DFT results

Q: What does r2SCAN+U give for a (1 0 -2) slab of triclinic BiNiVO5 (P-1)?
A: The γ_surf is 0.67 J/m².

Q: What does r²SCAN give for Cu2B2Se3S (C2)?
A: The crystallographic density Dx is 5.38 g/cm^3, the formation energy with respect to competing phases is 43 meV atom⁻¹ and the cohesive energy is 4.08 eV/atom.

Task: estimate the HSE06 result for monoclinic SrLaMnNbO6 (Pc).
Answer: largest local moment 4.22 μB, volume magnetization μ0M 0.00 T and energy by which FM order is favored over the best competing order -6 meV per magnetic atom

Q: What does r²SCAN give for an interstitial B atom in rhombohedral Pt3Ge4 (R-3m) (remark: with the framework broken)?
A: The binding energy of an extra boron atom to the host lattice is -1.71 eV.

Task: estimate the r2SCAN+rVV10, harmonic result for orthorhombic BiSbS3 (Pnma).
Answer: r2SCAN frequency of the lowest optical mode at Γ (negative values denote imaginary frequencies) 22 cm-1, largest vibrational wavenumber at the Brillouin-zone centre (r2SCAN, LO shift omitted) 327 cm-1, r2SCAN minimum phonon frequency ω_min over cell-doubling modes (< 0 if imaginary) 16 cm-1, r²SCAN minimum phonon frequency (negative if imaginary, otherwise set to 0) 0 cm-1, maximum phonon frequency (r2SCAN) 333 cm-1 and mean vibrational frequency from the r²SCAN functional 163 cm-1

Q: What does r²SCAN give for orthorhombic Ca3PbSe4 (Pmmm)?
A: The splitting between the lowest and next conduction bands at the conduction band minimum is 0.39 eV, the smallest energy separation to the next band among states near the valence band maximum is 0.99 eV, the minimum eigenvalue of the hole effective-mass tensor is 0.19 m₀, the largest principal effective mass of holes is 1.33 m₀, the abs(Ev↑ − Ev↓) is 0.00 eV and the VB1–VB2 splitting at the VBM is 1.10 eV.

Q: What does the study of doping limits (r2SCAN, against HSE06's band edges) give for La2TiO5 (Cmcm)?
A: The n-type dopability limit below the conduction-band minimum (CBM) is 0.76 eV.

Task: estimate the r²SCAN result for MoCrP2 (P63/mmc).
Answer: volume per atom 14.3 A^3/atom

Q: What does band alignment in G0W0 (on r2SCAN's bands) give for the (101) surface of NbBO4 (I41/amd) (remark: about 0.7 eV more on a face of like energy)?
A: The quasiparticle ionisation energy (IE) from G_0W_0 is 8.28 eV and the EA (G0W0, most stable surface) is 3.87 eV.

Q: What does r2SCAN+rVV10 give for In8MoAs7S32 (I-4)?
A: The volume per atom is 25.4 A^3/atom.

Task: estimate the r²SCAN result for ErIrSi (Pnma).
Answer: modulus of elasticity in shear 85 GPa and Young's modulus (Y) 218 GPa

Task: estimate the r²SCAN result for rhombohedral SrZrN2 (R-3m).
Answer: volume per atom 14.6 A^3/atom

Task: estimate the HSE06 result for monoclinic ZnSiAsP (Cc).
Answer: formation energy from the elements -0.33 eV/atom

Task: estimate the r²SCAN result for rhombohedral Co4Ga3Ge (R-3m).
Answer: formation energy from the elements -0.12 eV/atom

Task: estimate the r²SCAN result for Y4InS2 (Cmcm).
Answer: formation energy from the elements -1.53 eV/atom

Q: What does r²SCAN give for an interstitial N atom in hexagonal Ta4GaC3 (P63/mmc)?
A: The binding energy of an extra nitrogen atom to the host lattice is 0.51 eV, the volume occupied by a single inserted N atom is 3.2 Å3 and the net cell magnetic moment change ΔM for one added N atom is 0.00 μB.

Task: estimate the RPBE result for triclinic Fe3Al2Si3 (P-1) (compare: elements).
Answer: V0 (RPBE) 12.51 A^3/atom and RPBE formation energy -0.425 eV/atom
Experimentally, it has a volume of 12.54 Å³/atom (293 K, diffraction).

Q: What does r²SCAN give for Sc7V8TcO32 (C2)?
A: The K0 is 164 GPa.

Q: What does HSE06, as a correction to r2SCAN+rVV10 give for a (0001) slab of hexagonal ScHI2 (P63/mmc)?
A: The HSE06-calculated ionization energy (IE) is 5.76 eV and the EA (HSE06) is 2.97 eV.

Q: What does r2SCAN+rVV10 give for the (010) surface of TiNiSi-type LaPtSn (Pnma)?
A: The WF is 3.69 eV.

Q: What does the study of doping limits (r2SCAN, against HSE06's band edges) give for tetragonal Ag2ZnSiTe4 (I-4)?
A: The n-type dopability limit below the conduction-band minimum (CBM) is 0.763 eV and the lowest Fermi level attainable by p-type doping, referenced to the VBM is -0.05 eV.

Q: What does r2SCAN+rVV10 give for triclinic Fe4GeC12O12S4 (P-1)?
A: The electron polaron level below the CBM is 0.95 eV and the stabilization energy due to electron self-trapping is 0.46 eV.

Task: estimate the r2SCAN+rVV10 result for Pd2CuAl4 (P4/mmm).
Answer: volume per atom 15.0 A^3/atom

Task: estimate the r²SCAN result for a dilute Ta solute in ScHf2N2 (Immm).
Answer: solution energy of Ta on the Sc site 0.55 eV, solution energy of Ta on the Sc site at saturation 0.55 eV and change in supercell volume on replacing one scandium atom with tantalum -3.9 Å3

Q: What does r²SCAN give for the (001) surface of ZrTiGe (I4/mmm)?
A: The WF is 3.14 eV.

Task: estimate the r²SCAN result for a (10-10) slab of hexagonal Ti2TaAlC2 (P63/mmc).
Answer: γ_surf 2.15 J/m²

Task: estimate the BEEF-vdW, on RPBE's structures result for a (11-20) slab of hexagonal SmMgPt (P-62m).
Answer: BEEF-vdW nitrogen adsorption energy E_ads -1.72 eV

Q: What does r2SCAN+rVV10 give for tetragonal InAlSb2 (P-4m2)?
A: The volume per atom is 31.8 A^3/atom.

Task: estimate the r2SCAN+rVV10 result for a (0 1 0) slab of orthorhombic Ba2F5 (Ibam).
Answer: γ_surf 0.50 J/m²

Task: estimate the r2SCAN+U result for Magnéli phase Ti8O15.
Answer: net magnetization 0.00 Bohr magnetons per atom

Q: What does HSE06 give for rhombohedral BiSb3Te6 (R-3m)?
A: The calculated minimum direct energy gap is 0.57 eV.
In experiments on BiSb3Te6 (alloy, R-3m), the band gap is 0.17 eV (FTIR absorption edge).

Task: estimate the r2SCAN+rVV10 result for the (100) surface of Ag3InI6 (C2).
Answer: γ_surf 0.19 J/m²